Compound; Symmetry; Case; experiment; Functional; Remark; Result
B2 Cr1 W1; Amm2; (010) slab, 9.1-Å-thick slab; -; rVV10; doubtful; work function 5.01 eV
SnSiO4; C2221; -; -; DFT-PBE; -; formation energy -2.00 eV/atom
NiBr₂ (nickel bromide); -; Te(Br) defect in a sheet, 1 of 24 replaced; -; MACE-MPA-0 (machine-learned potential); -; substitution energy 0.88 eV
OI-hafnium oxide; -; (001) slab, 15.1-Å-thick slab; -; DFT-HSE06; -; ionization energy 8.23 eV
L12 MnNi₃; Pm3̄m; (111) slab, 8.2-Å-thick slab; -; DFT-PBE; -; work function 4.75 eV
Cu2InAlO4; P-3m1; -; -; r2SCAN+rVV10; doubtful; hole mass (harmonic mean over directions) 3.139 m_e
In1 S1 Sb1 Te2; R3m; -; -; r2SCAN+rVV10; doubtful: the gap is so narrow that the bands may be crossed or inverted; calculated band gap 0.05 eV
Co3Ni3Sn4Te3S; Cm; -; -; SevenNet-l3i5 (machine-learned potential); -; bulk modulus 53 GPa
Al1 Cu1 Ge1 Se4; I4̄; Zn(Al) defect, 1 of 5 replaced; -; DFT-PBEsol; -; substitution energy 1.18 eV
tetragonal tin monoxide; -; freestanding sheet, 1 ML; -; DFT (LDA); -; cleavage energy 0.50 J/m2
PtCo2Si6; Immm; (001) surface, 11.5 Å film; -; DFT-r2SCAN; -; work function 4.98 eV
Ge4 S1 Se1 Te2; Pm; freestanding sheet, 1 ML; -; rev-vdW-DF2; doubtful; electron affinity 3.93 eV
2H-gallium phosphide; -; neutral Gaᵢ defect, cell size N_atoms = 36; GaP (wurtzite, P63mc): band gap 2.13 eV (nanostructure, 4 K); DFT-PBEsol; -; "calculated widest gap near the Fermi level 1.074 eV; calculated gap between filled and empty levels 0.000 eV"
zinc-blende cadmium selenide; -; (110) slab, 4.3-Å-thick slab; -; DFT-PBEsol; -; "mean distance to the nearest neighbour 2.564 Å; distance between the film's outermost nuclei 2.607 Å; shortest distance between two atoms 2.564 Å"
r-boron nitride; -; -; BN (hexagonal (layered), P63/mmc): smallest direct gap 6.42 eV (film, 300 K, photocurrent excitation spectroscopy); HSE06@PBE; -; calculated smallest direct gap 6.128 eV
TaAsP; C2/m; (110) surface, 12.3 Å film; -; r2SCAN+rVV10; -; work function 5.22 eV
chalcopyrite magnesium germanium arsenide; -; (110) slab, 6.3-Å-thick slab; -; DFT-r2SCAN; -; electron affinity 4.72 eV
Ni1 Si1 V1; F4̄3m; (110) slab, 3.9-Å-thick slab; -; DFT-PBE; -; "mean distance to the nearest neighbour 2.269 Å; distance between the film's outermost nuclei 1.961 Å; shortest distance between two atoms 2.226 Å"
Na2MnCl4; Pbam; (010) surface, 18.1 Å film; -; DFT-PBE; -; "mean distance to the nearest neighbour 2.593 Å; distance between the film's outermost nuclei 16.68 Å; shortest distance between two atoms 2.447 Å"
FeSi-type chromium monosilicide; -; (001) slab, 9.1-Å-thick slab; -; DFT (LDA); doubtful; density of states within about 0.2 eV of the Fermi level 1.024 states/eV per atom
ordered W₀.₇₅Mo₀.₂₅Si₂; Pmmm; neutral V(W) defect (site 2 of 2), cell size N_atoms = 24; -; DFT-PBE; -; "mean outward shift of the defect site's first shell of neighbours -0.058 Å; largest shift of a host atom 0.072 Å"
S1 Se1 Sn1; I4₁md; -; -; DFT (LDA); -; calculated smallest direct gap 0.470 eV
Ag (silver); -; slab cut parallel to the (0001) plane, approx. thickness 14 Å, Fe instead of the outermost Ag; -; DFT-PBE; -; "mean distance to the nearest neighbour 2.816 Å; height between the outermost atoms 11.54 Å; distance from a replaced site to the nearest atom of the rest of the film 2.758 Å"
Cd1 Hg1 S1 Te1; R3m; -; -; PET-OMat-S (machine-learned potential); -; bulk modulus 38 GPa